Computed values

We ran an optimally tuned hybrid with spin-orbit coupling on double perovskite CaSr2TeO6 and found that its calculated band gap is 6.43 eV. As measured, CaSr2TeO6 (P21/c) has a band gap of 3.75 eV (monoclinic double perovskite, ceramic, UV-vis diffuse reflectance). When KSbF6 (potassium antimony hexafluoride) [P42/mcm, tetragonal] is calculated with DFT-HSE06, the calculated band gap is 7.72 eV. When RaCsCl3 [Pnma, orthorhombic] is calculated with DFT-HSE06, the calculated band gap is 6.13 eV. When PdCo3 [P63/mmc, hexagonal] is calculated with DFT-r2SCAN, the calculated band gap is 0.00 eV. When Si3O5(OH)2 [C2/c] is calculated with DD-r2SCANH, the calculated band gap is 10.56 eV. We ran DFT-r2SCAN on BaAlO4B [Pnma, orthorhombic] and found that its calculated band gap is 4.67 eV. When EuIrAl4Si2 [P4/mmm] is calculated with DFT-r2SCAN, the calculated band gap is 0.00 eV. When Pb2K2Te3 [I213, cubic] is calculated with DFT-HSE06, the calculated band gap is 1.38 eV. We ran DFT-HSE06 on CsTlCl3 (cesium thallium trichloride) [Fm-3m, cubic] and found that its calculated band gap is 1.50 eV. Experiment gives CsTlCl3 (perovskite) an optical gap of 2.5 eV (approximate). When Mn3Zn2 [I4/mmm] is calculated with DFT-r2SCAN, the calculated band gap is 0.00 eV. When tetragonal yttrium sulfofluoride is calculated with DFT-HSE06, the calculated band gap is 2.28 eV. When Al6Zn4S13 [I-43m, cubic] is calculated with r2SCANh, the calculated band gap is 3.34 eV.